First-principles data

MoRe2B (space group Cmcm), spin-orbit: if heavy by the Boltzmann equation for a metal (on r2SCAN's electron-phonon coupling, with PBEsol's spin-orbit correction) → resistivity due to phonon scattering at 300 K, calculated with the r2SCAN functional and any correction for spin-orbit interaction 39.91 μΩ-cm, minimum over directions of the phonon-limited resistivity ρ at 300 K (r2SCAN, with SOC correction if any) 29.02 μΩ-cm, resistivity anisotropy ρ_max/ρ_min (r2SCAN, with any spin-orbit correction) 1.77, r2SCAN electron mean free path at 300 K, including any spin-orbit correction 4.2 nm, Drude relaxation time at 300 K (r2SCAN, with any spin-orbit correction) 8.9 fs, r2SCAN resistivity of a square wire of width 8 nm at 300 K, including any spin-orbit correction 41.0 μΩ-cm
TaW2ReS8 (space group Cmcm) by HSE06+D3 → enthalpy of formation -0.97 eV per atom
MnCuSi2P4 (space group I-4, no. 82) by r2SCAN meta-GGA → V/N 18.6 Å3/atom
Hf2InP (space group P63/mmc, no. 194), (10-12) face by r2SCAN meta-GGA → specific surface energy 1.49 J m-2
MoOF4 (space group I4, no. 79) by G0W0 with spin-orbit coupling → calculated bandgap 7.25 eV
Mg15CdTe32 (space group R-3) by HSEsol → calculated band gap in the presence of spin-orbit coupling 1.65 eV, density ρ 5.51 g/cm³, formation energy with respect to competing phases 4 meV atom⁻¹
CoCu6Ga3 (space group P4/mmm, no. 123) by r2SCAN meta-GGA → principal plasma energy ratio ħω_p,mid/ħω_p,max 1, solar-weighted absorptance of a planar surface 29 %, visible light transmittance of a film 10 nm thick 41 %, quasi-static Q_LSPR (−ε_1/ε_2) at 555 nm 0.73, reflectivity R(λ = 555 nm) 60 %, absolute reflectance anisotropy between polarizations at 555 nm 6 points
Ba2AgAs (space group Fm-3m, no. 225) by r2SCAN+rVV10 → incompressibility 37 GPa
LiYVWO6 (space group R3, no. 146) by r2SCAN+U → calculated Kane energy parameter of the lowest vertical band-to-band transition 0.03 eV, calculated energy of the absorption threshold above the fundamental gap 0.02 eV, birefringence Δn at 589 nm 0.295, refractive index n (λ = 589 nm) 0.27
NbON (space group I41md, no. 109) by SCAN → V/N 13.1 Å3/atom; vs lab value: NbON (P21/c): volume 10.65 Å³/atom (diffraction)
ScAl2TiO6 (space group R3), temperature: 300, grain: 20 by Boltzmann equation in PET-MAD, on a structure that the potential relaxed and DFT didn't → average lattice thermal conductivity at 300 K for a grain size of 20 nm (BTE, machine-learning potential) 4.79 W/m·K
CsInSb4 (space group Pnma, no. 62), temperature: 600, bands: hse06, carriers: electrons, doping: 19 by strained cells' stresses (r2SCAN) → longitudinal elastic stiffness given to AMSET 39 GPa